[r²SCAN+rVV10] tin carbide (P2_1/m): net magnetic moment μ = 0.00 Bohr magnetons per atom
[r²SCAN] Cu2Ge2O5 (Cmmm): net magnetic moment μ = 0.00 Bohr magnetons per atom
[r²SCAN] Ge3WN6 (P2_1): net magnetic moment μ = 0.00 Bohr magnetons per atom
[r²SCAN] PdNi3O4 (Cmmm): net magnetic moment μ = 0.00 Bohr magnetons per atom
[r²SCAN+rVV10] ZrSn2O4 (P4/mmm): net magnetic moment μ = 0.00 Bohr magnetons per atom
[r²SCAN+rVV10] BiW (P6_3/m): net magnetic moment μ = 0.00 Bohr magnetons per atom
[r²SCAN] InZnTh2 (Fm-3m): net magnetic moment μ = 0.00 Bohr magnetons per atom
[r²SCAN+rVV10] TaSc2S5 (P-1): net magnetic moment μ = 0.00 Bohr magnetons per atom
[r²SCAN+rVV10] copper disulfide (P2/m): net magnetic moment μ = 0.00 Bohr magnetons per atom
[r²SCAN] Sr4O3 (R-3m): net magnetic moment μ = 0.00 Bohr magnetons per atom
[r²SCAN] Ta2MgN4 (P2/c): net magnetic moment μ = 0.00 Bohr magnetons per atom
[r²SCAN+rVV10] MnCo3Se4 (P-42m): net magnetic moment μ = 0.00 Bohr magnetons per atom
[r²SCAN+U] YCoMnF7 (P21/c): net magnetic moment μ = 0.00 Bohr magnetons per atom
[r²SCAN] FePt2Cu (I4/mmm): net magnetic moment μ = 1.01 Bohr magnetons per atom
[r²SCAN] VGa3Sn (R-3m): net magnetic moment μ = 0.00 Bohr magnetons per atom
[GGA-PBEsol] full-Heusler SnZrCo2: net magnetic moment μ = 0.50 Bohr magnetons per atom; vs experimental value: saturation moment per atom = 0.41 μB
[r²SCAN+U] MnMo2O4 (Fd-3m) (remark: the magnetic order is undecided): net magnetic moment μ = 0.00 Bohr magnetons per atom
[r²SCAN] V6Ni5Cu4 (P42/mnm): net magnetic moment μ = 0.00 Bohr magnetons per atom
[HSE06+D3] MgGeO2(OH)2 (P21): net magnetic moment μ = 0.00 Bohr magnetons per atom
[r²SCAN] W2Be2C3 (R-3m): net magnetic moment μ = 0.00 Bohr magnetons per atom
[r²SCAN] Ru3Ge2 (Pnma): net magnetic moment μ = 0.00 Bohr magnetons per atom
[r²SCAN+rVV10] TiSbTe4 (P-3): net magnetic moment μ = 0.00 Bohr magnetons per atom
[r²SCAN+rVV10] Sc2Ge2Te5 (P-3m1): net magnetic moment μ = 0.00 Bohr magnetons per atom
[r²SCAN] CuYTe2 (P3m1): net magnetic moment μ = 0.00 Bohr magnetons per atom
[r²SCAN+rVV10] LiBiSe2 (R-3m): net magnetic moment μ = 0.00 Bohr magnetons per atom
[r²SCAN+rVV10] Cr6Pd2NiRb6Te12 (Fmmm): net magnetic moment μ = 0.00 Bohr magnetons per atom
[r²SCAN] W3O5 (Pnnm): net magnetic moment μ = 0.00 Bohr magnetons per atom
[r²SCAN] BiGaO3 (P31): net magnetic moment μ = 0.00 Bohr magnetons per atom
[r²SCAN+rVV10] BiGeS4 (I-42m): net magnetic moment μ = 0.00 Bohr magnetons per atom
[r²SCAN+rVV10] NbScOSe2 (R-3m): net magnetic moment μ = 0.00 Bohr magnetons per atom
[r²SCAN+U] Al2MnCaO6 (P2_1) (remark: the magnetic order is undecided): net magnetic moment μ = 0.00 Bohr magnetons per atom
[r²SCAN] CeNiAl4 (Cmcm): net magnetic moment μ = 0.00 Bohr magnetons per atom